Simulation summary

formula & space group & system & functional & remark & result & experimental value \\
\hline
monoclinic Ni1 Pt1 Ru2 Si4 & #6 & - & MACE-MPA-0 (machine-learned potential) & - & volume 13.8 Å3/atom & - \\
HfTi2VO8 & Pmmm & +2% uniaxial strain along [001], other dimensions held & DFT (PBE) & - & spin polarization ratio near the Fermi energy 90.82 %; highest spin moment of any atom 1.004 μ_B; ΔE vs. the undeformed cell 5.328 meV atom⁻¹; uniaxial stress σ (positive in tension) 7.769 GPa & - \\
tetragonal Co1 Ge2 Ni3 Si2 & #99 & +1.6% strain along [001], no Poisson relaxation & SevenNet-0 (machine-learned potential) & - & ΔE vs. the undeformed cell 3.374 meV atom⁻¹; uniaxial stress σ (positive in tension) 5.202 GPa & - \\
cristobalite-type BPO4 & I-4 & -1.5% uniaxial strain along [110] & DFT (r2SCAN) & - & volume 10.4 Å3/atom & unstrained BPO4 (I-4): volume = 10.38 Å³/atom (diffraction) \\
tetragonal Ge2 Hf1 O8 Zr1 & #82 & - & DFT (PBE) & - & length of lattice vector a 4.901 Å; c 10.64 Å; calculated density 7.054 g/cm³; average distance from each atom to its closest neighbor 1.853 Å & - \\
α-Ge$_{3}$N$_{4}$ & - & under biaxial strain of +1.5% in the (11-20) plane & DFT (PBEsol) & - & ⟨σ$_{∥}$⟩ (tension positive) 4.841 GPa & - \\
tetragonal K1 Ni2 Se2 & #139 & biaxially strained by +2.4% in the (001) plane, cell otherwise fixed & DFT (PBE) & - & electronic density of states near the Fermi level (within about 0.2 eV) 1.253 states/eV per atom; ΔE vs. the undeformed cell 6.566 meV atom⁻¹; ⟨σ$_{∥}$⟩ (tension positive) 1.922 GPa & - \\
Ta2WMoSe8 & Imm2 & - & DFT-LDA & doubtful: it includes the strain energy of another functional's geometry & enthalpy of formation -0.72 eV/atom & - \\